DFT results

At the HISS level, tetragonal MgTaCo₂ in P4/mmm (-0.8% biaxial strain in the (001) plane) (remark: doubtful) shows an average volume per atom of 15.2 Å³ per atom.
At the HSE06 level, tetragonal CaNiAlSi₂ in I4̄m2 (on the lattice of CaPdAlSi2) shows a lowest zone-centre optic mode frequency (negative when imaginary) of 81.30 cm^-1.
At the PET-MAD-S 1.6 (machine-learned potential) level, orthorhombic AgCu₂Sn in Ama2 shows a lowest zone-centre optic mode frequency (negative when imaginary) of 53.76 cm^-1.
According to PBEsol0, cubic nickel germanate in Fd3̄m (+2% biaxial strain in the (001) plane) has a lowest zone-centre optic mode frequency (negative when imaginary) of 158.4 cm^-1.
At the PBEsol level, Ba2STe in R-3m shows a calculated E_g^dir of 1.742 eV.
According to PBEsol, tetragonal Ta₂AuAl in I4/mmm (remark: doubtful) has a bare c-axis plasma frequency ω_p,c of 3.929 eV.
According to r2SCAN, tetragonal Al₅AsSb₄ in I4̄ (at 0.5 GPa) (remark: without LO-TO splitting) has a highest optical phonon frequency at Γ of 333 cm^-1.
According to r2SCAN, tetragonal HfAsSb in P4/nmm has a calculated band-gap energy of 0.00 eV.
According to PBEsol, orthorhombic K₂MgH₃F in Immm (+1% biaxial strain in the (001) plane) has a lowest zone-centre optic mode frequency (negative when imaginary) of 106.8 cm^-1, an average electronic part of the relative permittivity of 2.854 and a polarization-averaged long-wavelength refractive index of 1.689.
At the vdW-DF-cx level, triclinic AuPSeS in P1 (remark: doubtful: it includes the strain energy of another functional's geometry) shows a heat of formation of -0.04 eV atom⁻¹.
According to SevenNet-l3i5 (machine-learned potential), monoclinic RbK₂TlBr₄ in P2/m has a heat of formation of -1.63 eV atom⁻¹.
At the GW (G0W0 from PBE) level, rock-salt calcium telluride (-3.6% biaxial strain in the (001) plane, other dimensions held) shows a calculated band-gap energy of 2.43 eV. Experimentally, unstrained CaTe (Fm-3m) has an optical gap of 4.1 eV.
At the WC level, Sr4O2I3Br in Cm shows an E_mix (ref. Sr₂OI₂ and Sr₂OBr₂, both Ibam) of 7.528 meV per atom.
At the r2SCAN level, hexagonal HfNbP in P6̄2m shows an average volume per atom of 16.7 Å³ per atom.
According to PBEsol, orthorhombic InGa₂AlSb₃As in Amm2 has a Voigt–Reuss–Hill shear modulus of 27.81 GPa, a Hill-averaged Young's modulus of 70.88 GPa, a highest Γ-point phonon frequency of the simulation cell of 327.1 cm^-1, an E_mix (ref. InGa₂AlSb₄ and InGa₂AlAs₄, both Amm2) of 10.67 meV per atom, a Poisson's ratio (Voigt–Reuss–Hill average) of 0.274 and an empirical-model Hv of 4.200 GPa.
According to PET-MAD-S 1.6 (machine-learned potential), cubic CdLa₃O in Pm3̄m (+2% uniaxial strain along [110]) has an average volume per atom of 25.8 Å³ per atom.
According to r2SCAN, trigonal BaBiPO₆ in P312 has a heat of formation of -1.92 eV atom⁻¹.
According to PBEsol, Cs3AgTe in P63/m (-1.5% uniaxial strain along [0001]) (remark: without LO-TO splitting) has a highest optical phonon frequency at Γ of 173 cm^-1.
According to PBEsol, monoclinic Cu₄ZnAl in C2/m (+0.75% biaxial strain in the (100) plane) has an average volume per atom of 12.2 Å³ per atom.
According to GW (G0W0 from r2SCAN), trigonal Rb₂La₂SSe₃ in P3m1 (on the lattice of Cs2La2SSe3) has a calculated E_g^dir of 4.015 eV.
At the HSE06 level, HfCu2Al in P63/mmc (on the lattice of TiCu2Al) shows a calculated band-gap energy of 0.00 eV.
According to PET-OMAD-S (machine-learned potential), rhombohedral BaPd₂Sb in R3̄m has a bulk modulus B_0 of 61 GPa.
At the HSE06 level, tetragonal Mg₃TiIr₄ in P4/mmm (remark: doubtful: it includes the strain energy of another functional's geometry) shows a heat of formation of -0.68 eV atom⁻¹.
At the OFR2 level, trigonal TiPtSe₄ in P3̄m1 shows an electronic DOS in a window of about ±0.2 eV centered on the Fermi energy of 0.251 states/eV per atom.